Calculated properties

Formula, Space group, Case, observed, Functional, Remark, Total (electronic + ionic) dielectric constant
Rb3CdH5, I4/mcm, +2.4% biaxial strain in the (001) plane, -, DFT (r2SCAN), -, 9.4
Ra3SrSe4, "Cmmm, #65", on the lattice of Ra3SrS4, -, DFT-PBEsol, -, 12.4
In2Al2P3As, "R3m, #160", +1% uniaxial strain along [0001], -, DFT-PBEsol, doubtful, 12.7
SrIn2I4, "C2/m, #12", at 2 GPa, -, DFT (r2SCAN), -, 14.1
LuMoN3, "Ama2, #40", -, -, DFT-PBEsol, -, 25.5
Cs3LaY2S6, Cm, on the lattice of Cs3LaSc2S6, -, DFT-PBEsol, -, 11.9
ZrTa3O6, "R-3, #148", -, -, DFT-PBEsol, doubtful, 14.7
CsScTe2, "P6_3/mmc, #194", -, -, DFT-PBEsol, doubtful, 16.2
YLu5WO12, P1, -, -, DFT (r2SCAN), -, 23.5
BaBO3, P1, at 3 GPa, -, DFT-PBEsol, -, 8.9
Rb4HCl3, "Cmmm, #65", at 2 GPa, -, DFT-PBEsol, -, 5.4
CdMg2Te3, "Cc, #9", -, -, DFT-PBEsol, -, 8.9
silver aluminum disulfide, "Pna2_1, #33", -, -, r2SCAN+D4, -, 7.5
AlInNb2O8, "P2, #3", -, -, r2SCAN+D3(BJ)-ATM, -, 22.7
delafossite YCuO2, "R-3m, #166", -1% biaxial strain in the (11-20) plane, -, DFT-PBEsol, -, 10.9
Mg2Sc3AlO8, "R-3m, #166", -, -, DFT-PBEsol, -, 13.4
B4As3P, "Cm, #8", -, -, DFT-PBEsol, -, 9.8
Al3P2As, Pmn21, -, -, DFT-PBEsol, doubtful, 10.9
La2S3, P-3m1, -, La2S3 (phase not stated): static permittivity = 19.6 (at 1 kHz), DFT-PBEsol, -, 19.3
wurtzite zinc(II) selenide, "P6_3mc, #186", -4.5% biaxial strain in the (10-10) plane, unstrained ZnSe (F-43m): static permittivity = 9.2 (300 K), DFT (r2SCAN), -, 8.9
YScBi2O8, "P2, #3", -, -, DFT-PBEsol, doubtful, 25.8
Al2B4N5Sb, "R3, #146", -, -, DFT-PBEsol, -, 11.2
Ca6HfSe5S3, "Fmm2, #42", -, -, DFT (r2SCAN), -, 11.8
AlPS3Se, P1, "+1.6% biaxial strain in the (001) plane, other dimensions held", -, DFT-PBEsol, -, 8.2
Al2TeSe4, "I4/m, #87", -3% uniaxial strain along [110], -, DFT (r2SCAN), -, 16.5
monoclinic yttrium(III) oxide, -, +2.25% shear strain between [100] and [010], Y2O3 (Ia-3): static permittivity = 15 (gate dielectric), DFT (r2SCAN), -, 20.7
PbHfO3, R-3, -, PbHfO3 (Pbam): static permittivity = 90 (powder), DFT (r2SCAN), -, 14.0
BaYSe2F, "P4/mmm, #123", -1% biaxial strain in the (001) plane, -, DFT (r2SCAN), -, 24.5
Cd6S5Se, P3m1, -, -, DFT-PBEsol, doubtful, 10.1
dipotassium sulfide, "Pnma, #62", -, -, DFT (r2SCAN), -, 8.3
InGaF6, "R-3, #148", -, -, DFT (r2SCAN), -, 6.0
NaLiHfF6, "P312, #149", -, -, DFT (r2SCAN), -, 7.8